Simulation summary

Calculations on Zr2Zn2GaGe (P-6m2) with HSEsol yield a D(E) averaged from about 0.2 eV below to about 0.2 eV above EF of 0.204 states/eV per atom.

Calculations on HfMoSe3Te (P3m1) with rVV10 yield a D(E) averaged from about 0.2 eV below to about 0.2 eV above EF of 0.359 states/eV per atom, a G_VRH of 12.92 GPa, a modulus of elasticity (Hill average) of 34.75 GPa, a c11 of 76.01 GPa, a c12 of 46.26 GPa and a c13 of 14.79 GPa.

Calculations on HfRuN2 (Pmma) with DFT-HSE06 yield a D(E) averaged from about 0.2 eV below to about 0.2 eV above EF of 0.294 states/eV per atom.

Calculations on Cu2NiCo (P4/mmm) with DFT-HSE06 yield a D(E) averaged from about 0.2 eV below to about 0.2 eV above EF of 0.249 states/eV per atom, a spin polarization near the Fermi level of -4.88 % and a largest local magnetic moment (spin contribution) of 2.425 μB.

Calculations on A15 niobium-three-tin (Pm-3n) (uniaxial strain ε = +1.6% along [001]) with WC yield a D(E) averaged from about 0.2 eV below to about 0.2 eV above EF of 1.322 states/eV per atom.

With DFT-HSE06, we obtain for BaMgSiSn2 (I-4m2) (cell parameters taken from BaMgGaSn2) a D(E) averaged from about 0.2 eV below to about 0.2 eV above EF of 0.227 states/eV per atom.

Calculations on dimolybdenum nitride (R-3m) with HISS yield a D(E) averaged from about 0.2 eV below to about 0.2 eV above EF of 0.390 states/eV per atom and a Fermi velocity averaged over the Fermi surface of 4.913 10⁵ m/s.

Calculations on Sc4InC2S (P-6m2) with HISS yield a D(E) averaged from about 0.2 eV below to about 0.2 eV above EF of 0.099 states/eV per atom.

With DFT-PBEsol, we obtain for CoIn2 (I4/mcm) a D(E) averaged from about 0.2 eV below to about 0.2 eV above EF of 0.719 states/eV per atom, a G_VRH of 46.27 GPa, a modulus of elasticity (Hill average) of 107.8 GPa, a c11 of 135.6 GPa, a c12 of 64.10 GPa and a c13 of 11.92 GPa.

With optB88-vdW, we obtain for Y2ZnGe3 (P-6m2) a D(E) averaged from about 0.2 eV below to about 0.2 eV above EF of 0.279 states/eV per atom.

With DFT-r2SCAN, we obtain for CdCuO2 (I-42d) a D(E) averaged from about 0.2 eV below to about 0.2 eV above EF of 0.376 states/eV per atom, a spin polarization near the Fermi level of -97.30 % and a largest local magnetic moment (spin contribution) of 0.631 μB.

With MS-B86bl, we obtain for Hf3SSe2Te3 (P3m1) (-4.5% (0001) biaxial strain) a D(E) averaged from about 0.2 eV below to about 0.2 eV above EF of 0.263 states/eV per atom.

With TM, we obtain for AuAg2Zn (I4/mmm) a D(E) averaged from about 0.2 eV below to about 0.2 eV above EF of 0.274 states/eV per atom and a Fermi velocity averaged over the Fermi surface of 12.73 10⁵ m/s.

Calculations on Ta3Nb5Pt2 (Amm2) (+1.2% shear strain between [010] and [100]) with DFT-r2SCAN yield a D(E) averaged from about 0.2 eV below to about 0.2 eV above EF of 1.045 states/eV per atom, an energy difference ΔE with respect to the unstrained lattice of 0.433 meV atom⁻¹ and a shear component of the stress tensor of 0.671 GPa.

Calculations on Ta2NbSn2 (P4/mbm) with DFT (LDA) yield a D(E) averaged from about 0.2 eV below to about 0.2 eV above EF of 0.636 states/eV per atom.

With mBEEF, we obtain for ScIrSn (F-43m) a D(E) averaged from about 0.2 eV below to about 0.2 eV above EF of 1.065 states/eV per atom and a Fermi velocity averaged over the Fermi surface of 3.502 10⁵ m/s.

Calculations on Fe5Ni (P4/mmm) (uniaxial strain ε = +1.5% along [001]) with DFT-r2SCAN (remark: not the ground state) yield a D(E) averaged from about 0.2 eV below to about 0.2 eV above EF of 0.658 states/eV per atom, a spin polarization near the Fermi level of -59.57 %, a largest local magnetic moment (spin contribution) of 2.889 μB, an energy difference ΔE with respect to the unstrained lattice of 1.374 meV atom⁻¹ and a σ_uniaxial (tensile > 0) of 2.875 GPa.

With DFT-r2SCAN, we obtain for Y2Au2In (Cmmm) a D(E) averaged from about 0.2 eV below to about 0.2 eV above EF of 0.560 states/eV per atom.

With PBEsol+SOC, we obtain for NaErSe2 (R-3m) a D(E) averaged from about 0.2 eV below to about 0.2 eV above EF of 1.336 states/eV per atom, a largest local magnetic moment (spin contribution) of 2.548 μB and a maximum absolute local orbital moment of 3.937 μB.

With DFT-r2SCAN, we obtain for MgWRh2 (P4/mmm) a D(E) averaged from about 0.2 eV below to about 0.2 eV above EF of 0.570 states/eV per atom, a Fermi velocity averaged over the Fermi surface of 5.883 10⁵ m/s, a G_VRH of 99.83 GPa, a modulus of elasticity (Hill average) of 252.7 GPa, a c11 of 367.8 GPa and a c12 of 88.36 GPa.

With MN12-L, we obtain for TiNiSi4 (R-3m) (uniaxial strain ε = +1.5% along [11-20]) a D(E) averaged from about 0.2 eV below to about 0.2 eV above EF of 0.307 states/eV per atom.

Calculations on Ta3Ir5 (Amm2) (at 6 gigapascals) with DFT-PBEsol yield a D(E) averaged from about 0.2 eV below to about 0.2 eV above EF of 0.547 states/eV per atom.

Calculations on Hf2ZrIn (P4/mmm) with DFT-HSE06 yield a D(E) averaged from about 0.2 eV below to about 0.2 eV above EF of 0.629 states/eV per atom and a Fermi velocity averaged over the Fermi surface of 3.629 10⁵ m/s.

With DFT-PBEsol, we obtain for Ti3Mg5 (Pmmm) a D(E) averaged from about 0.2 eV below to about 0.2 eV above EF of 0.984 states/eV per atom, a spin polarization near the Fermi level of -3.58 % and a largest local magnetic moment (spin contribution) of 0.767 μB.

With r²SCAN+rVV10, we obtain for gray arsenic (ε = -3% along [11-20], all other strain components zero) a D(E) averaged from about 0.2 eV below to about 0.2 eV above EF of 0.102 states/eV per atom, an energy difference ΔE with respect to the unstrained lattice of 9.793 meV atom⁻¹ and a σ_uniaxial (tensile > 0) of -4.769 GPa.

With DFT (LDA), we obtain for LaNi2As2 (I4/mmm) a D(E) averaged from about 0.2 eV below to about 0.2 eV above EF of 0.415 states/eV per atom.

Calculations on Hf2CuAl (Amm2) with DFT-PBEsol yield a D(E) averaged from about 0.2 eV below to about 0.2 eV above EF of 1.037 states/eV per atom, a Fermi velocity averaged over the Fermi surface of 2.670 10⁵ m/s, a G_VRH of 63.47 GPa, a modulus of elasticity (Hill average) of 163.1 GPa, a polarization-averaged intraband plasma energy of 3.955 eV and a product of resistivity and electron mean free path, averaged over directions of 11.61 10⁻¹⁶ Ω m².

With DFT-HSE06, we obtain for Mg2NbPd3 (P4/mmm) (+2% (100) biaxial strain) a D(E) averaged from about 0.2 eV below to about 0.2 eV above EF of 0.364 states/eV per atom and an average in-plane normal stress (+ tensile, − compressive) of 3.933 GPa.

Calculations on Co2Sn2Ge (P-3m1) (cell parameters taken from Co2Al2Ge) with TPSS yield a D(E) averaged from about 0.2 eV below to about 0.2 eV above EF of 0.334 states/eV per atom.

With DFT (LDA), we obtain for MnP-type platinum monogermanide (-0.75% (100) biaxial strain) a D(E) averaged from about 0.2 eV below to about 0.2 eV above EF of 0.249 states/eV per atom.

Calculations on AgZrZn2 (Amm2) with DFT-HSE06 yield a D(E) averaged from about 0.2 eV below to about 0.2 eV above EF of 0.388 states/eV per atom and a Fermi velocity averaged over the Fermi surface of 6.242 10⁵ m/s.

Calculations on NiPt (Pm-3m) (cell parameters taken from NiAl) with PBEsol+SOC yield a D(E) averaged from about 0.2 eV below to about 0.2 eV above EF of 1.506 states/eV per atom and a largest local magnetic moment (spin contribution) of 0.001 μB. Experiment gives unstrained Ni0.5Pt0.5 (alloy, Fm-3m) an ordered moment of 0.28 μB (for Ni, magnetic diffuse neutron scattering).